r2SCAN+D3(BJ) run on Ti3MoS4Se2Te2 (Cm) finished: average volume per atom = 21.8 Å³ per atom
SCAN+rVV10 run on ordered Bi2Se1.5Te1.5 (#8) finished: average volume per atom = 31.6 Å³ per atom
DFT (r2SCAN) run on InPd2AgNi (#8) finished: average volume per atom = 16.2 Å³ per atom
DFT (r2SCAN) run on NiBi2Ba2Te2O12 (#148) finished: average volume per atom = 13.6 Å³ per atom
DFT (PBEsol) run on Al5Ag4 (#2) finished: average volume per atom = 16.2 Å³ per atom
DFT (PBEsol) run on Au2ScSi (#63) finished: average volume per atom = 17.2 Å³ per atom
PET-OMAD-S (machine-learned potential) run on Ca6HfS8 (Fm-3m) finished: average volume per atom = 23.3 Å³ per atom
DFT (r2SCAN) run on AlCu3La2 (#194) finished: average volume per atom = 19.4 Å³ per atom
DFT (PBEsol) run on ordered Ba3Si0.5Ge0.5O (#121) finished: average volume per atom = 29.9 Å³ per atom
rev-vdW-DF2 run on ordered YInSe0.5S2.5 (#8) finished: average volume per atom = 25.9 Å³ per atom
DFT (r2SCAN) run on Cd2AgCu3Ge2S4Se4 (#5) finished: average volume per atom = 22.1 Å³ per atom
hybrid DFT (HSE06) run on ordered Ba0.5Sr0.5PtSn3 (#38) finished: average volume per atom = 26.5 Å³ per atom
DFT (PBEsol) run on TiSe (P-6m2) finished: average volume per atom = 16.5 Å³ per atom [measured: TiSe (P63/mmc): volume 17.06 Å³/atom (diffraction)]
PET-OMat-S (machine-learned potential) run on BaLa2Co (R-3m) finished: average volume per atom = 37.6 Å³ per atom
HSE06+D3 run on Sn3S4Se2 (#146) finished: average volume per atom = 24.5 Å³ per atom
r2SCAN+D3(BJ)-ATM run on ordered Mg0.4Cd0.2Zn0.4Se (#160) finished: average volume per atom = 25.0 Å³ per atom